Simulation summary

## TiTaC2 (P4/mmm)
WC results
volume: 10.5 Å³ per atom

## 6H-silicon carbide, started as P63mc (form 2)
PET-OMat-S (machine-learned potential) results
volume: 10.5 Å³ per atom
measured: volume = 10.36 Å³/atom (6-layer polytype, diffraction)

## rock-salt cadmium sulfide
TPSS results
volume: 20.6 Å³ per atom
measured: CdS (F-43m): volume = 24.81 Å³/atom (diffraction)

## WC-type zirconium monotelluride, -1.2% uniaxial strain along [0001]
DFT (r2SCAN) results
volume: 24.2 Å³ per atom
measured: unstrained ZrTe (P-6m2): volume = 23.68 Å³/atom (diffraction)

## Pd2Be (I4/mmm)
DFT-PBEsol results
volume: 12.1 Å³ per atom

## L21 AlPd2Hf
DFT (LDA) results
volume: 15.6 Å³ per atom

## NbMoN2 (Imm2)
DFT (r2SCAN) results
volume: 10.5 Å³ per atom

## CuRu (P-6m2)
PET-OMAD-S (machine-learned potential) results
volume: 12.6 Å³ per atom

## Co2IrTa (P4/mmm)
optB88-vdW results
volume: 13.1 Å³ per atom

## 2H-zinc sulfide
Stillinger-Weber (force field) results
volume: 19.7 Å³ per atom
measured: volume = 19.81 Å³/atom (diffraction)

## B2 LaMg (Pm-3m), +1% uniaxial strain along [001]
DFT (r2SCAN) results
volume: 31.6 Å³ per atom
measured: unstrained LaMg (Pm-3m): volume = 31.05 Å³/atom (diffraction)

## HfWC2 (P-6m2)
DFT-PBEsol results
volume: 13.0 Å³ per atom

## ordered Sn0.5Ge0.25Si0.25 (P-4m2), +1.2% biaxial strain in the (001) plane
SevenNet-l3i5 (machine-learned potential) results
volume: 28.3 Å³ per atom

## zinc-blende GaP (F-43m), at 1.5 GPa
RPBE results
volume: 21.4 Å³ per atom
measured: GaP (F-43m) at ambient pressure: volume = 20.24 Å³/atom (diffraction)

## half-Heusler NiHfSi
DFT (r2SCAN) results
volume: 15.9 Å³ per atom

## zircon-type ZrSiO4
PET-OMAD-S (machine-learned potential) results
volume: 10.9 Å³ per atom
measured: volume = 10.93 Å³/atom (diffraction)

## face-centered cubic aluminum
PBE+D3 results
volume: 16.1 Å³ per atom
measured: volume = 16.41 Å³/atom (diffraction)

## rock-salt calcium telluride
PET-OMat-S (machine-learned potential) results
volume: 32.8 Å³ per atom
measured: volume = 31.93 Å³/atom (diffraction)

## TiRuCN (P4/mmm)
DFT-PBEsol results
volume: 9.7 Å³ per atom

## gamma-molybdenum monocarbide
PET-MAD-S 1.6 (machine-learned potential) results
volume: 10.4 Å³ per atom

## cubic aluminum phosphide
PBE+D3(BJ) results
volume: 20.2 Å³ per atom

## rock-salt lithium bromide, at 10 GPa
PET-OMAD-S (machine-learned potential) results
volume: 16.0 Å³ per atom
measured: LiBr (Fm-3m) at ambient pressure: volume = 20.81 Å³/atom (diffraction)

## zinc-blende gallium antimonide (F-43m)
DFT (LDA) results
volume: 27.6 Å³ per atom

## cubic strontium chloride
DFT (r2SCAN) results
volume: 28.6 Å³ per atom
measured: volume = 28.23 Å³/atom (diffraction)